First-principles data

We ran evGW0@PBEsol on Te2Se in P63mc, No. 186 (+2% strain applied along the [1-100] axis) and found that its calculated band gap is 0.56 eV.
We ran LAK on Ag in Fm-3m (+3% biaxial strain in the (111) plane, other dimensions held) and found that its resistivity times mean free path, ρλ (in the basal plane) is 9.451 10⁻¹⁶ Ω m², its resistivity times mean free path, ρλ (along c) is 9.428 10⁻¹⁶ Ω m², its energy relative to the unstrained cell is 15.72 meV/atom and its mean in-plane stress, positive in tension is 3.829 GPa.
We ran HSE06 hybrid DFT on Na3AgBr3I in Cm, No. 8 (remark: doubtful: it includes the strain energy of another functional's geometry) and found that its energy of mixing from Ag4Br3I and Na4Br3I in the I-42m structure is -0.607 meV/atom.
When BaCaLi2P2 in P-3m1, No. 164 is calculated with DFT-LDA (remark: doubtful: it includes the strain energy of another functional's geometry), the formation energy is -1.04 eV/atom.
When Fr6H2BrCl3 in Cm, No. 8 (+3% (100) biaxial strain, out-of-plane dimension fixed) is calculated with HISS, the calculated band gap is 3.85 eV.
We ran HSE06 hybrid DFT on Au2Cu3 in I4/mmm, No. 139 (at 6 GPa) and found that its density of states within about 0.2 eV of the Fermi level is 0.222 states/eV per atom.
We ran r2SCAN-L on SrPbCl4 in P4/mmm, No. 123 and found that its volume is 28.3 Å³/atom.
When CuZn2Ga in P63/mmc, No. 194 is calculated with r2SCAN meta-GGA, the density is 7.611 g/cm³, the mean distance to the nearest neighbour is 2.455 Å, the lattice constant a is 4.167 Å, the lattice constant c is 7.663 Å and the mean distance from the Cu site to its 11 nearest neighbours is 2.610 Å.
When W7Cu in C2/m, No. 12 is calculated with SevenNet-0 (machine-learned potential), the formation energy is 0.13 eV/atom.
When CuC4N2H4Cl2 in C2/m, No. 12 (at 6 GPa) is calculated with vdW-DF, the net magnetic moment is 0.08 μB/atom.
We ran AM05 on InGa2Al3Sb6 in Pmm2, No. 25 and found that its hole mass (harmonic mean over directions) is 0.086 m_e.
We ran DFT (PBEsol) on scheelite-type YVO4 (-1% strain applied along the [001] axis) and found that its energy relative to the unstrained cell is 0.607 meV/atom and its uniaxial stress, positive in tension is -1.677 GPa.
We ran PET-OMat-S (machine-learned potential) on LaNiCuSi in P-6m2, No. 187 and found that its elastic constant C44 is 24.33 GPa, its Poisson's ratio (Hill average) is 0.329, its longitudinal speed of sound in a polycrystal is 4.650 km/s, its transverse speed of sound in a polycrystal is 2.349 km/s and its elastic Debye temperature is 298.1 K.
We ran rVV10 on InBrI2 in Cm (remark: without LO-TO splitting) and found that its highest zone-center phonon frequency is 227 cm-1.
When CrB-type MoB is calculated with DFT (PBEsol), the volume is 10.2 Å³/atom. In experiments on MoB (I41/amd), the volume is 10.23 Å³/atom (diffraction).
We ran MACE-MPA-0 (machine-learned potential) on NaInSTe in Cc, No. 9 and found that its bulk modulus is 25 GPa.
When PdPt4Ag4 in I4/mmm, No. 139 is calculated with MACE-MPA-0 (machine-learned potential), the volume is 16.4 Å³/atom.
When K2CdSnO4 in I-4, No. 82 is calculated with r2SCAN meta-GGA, the formation energy is -1.60 eV/atom.
When Ba2ZrGeO6 in Fm-3m, No. 225 is calculated with DFT-LDA, the calculated smallest direct gap is 4.144 eV.
We ran optB88-vdW on Ti3HfCN3 in P4/mmm, No. 123 and found that its density of states within about 0.2 eV of the Fermi level is 0.397 states/eV per atom.
We ran r2SCAN meta-GGA on Y2NiN2 in I4/mmm, No. 139 and found that its formation energy is -1.49 eV/atom.
When ScWF6 in Fm-3m, No. 225 is calculated with vdW-DF-cx, the lowest optical phonon at the zone centre (negative if imaginary) is 22.38 cm⁻¹.
We ran BEEF-vdW on AgCuGa2 in Pmm2, No. 25 and found that its density of states within about 0.2 eV of the Fermi level is 0.289 states/eV per atom and its mean Fermi velocity is 8.693 10⁵ m/s.
We ran HSE12 on InGaScP3 in P63mc, No. 186 and found that its calculated band gap is 1.87 eV.
When HgSb2 in P-3m1, No. 164 is calculated with mBEEF, the volume is 28.2 Å³/atom.
We ran DFT (PBEsol) on CdSc2InN in P4/mmm and found that its volume is 17.7 Å³/atom.
We ran r2SCAN meta-GGA on Al2PSb in R3m, No. 160 and found that its lowest optical phonon at the zone centre (negative if imaginary) is 80.15 cm⁻¹, its mean lattice thermal conductivity at 300 K is 38.05 W/(m K), its lattice thermal conductivity across the c axis at 300 K is 42.03 W/(m K), its lattice thermal conductivity along the c axis at 300 K is 30.11 W/(m K) and its mean lattice thermal conductivity at 300 K with a single isotope of each element is 39.02 W/(m K).
When RbIBr2 in P63/mmc is calculated with DFT (PBEsol), the mean electron effective mass is 0.81 m_e.
When ZrTa2Rh9 in P-3m1, No. 164 (-1% strain applied along the [11-20] axis) is calculated with HSE03, the calculated band gap is 0.00 eV.
When Ta4SiCN2 in Pmm2, No. 25 is calculated with PET-OMat-S (machine-learned potential), the volume is 12.6 Å³/atom.
When In2Sc3N5 in C2/m is calculated with r2SCAN meta-GGA (remark: doubtful), the hole mass (harmonic mean over directions) is 0.529 m_e.
When Na3AgCl3Br in Pm-3m, No. 221 is calculated with DFT (PBEsol), the static dielectric constant is 10.4.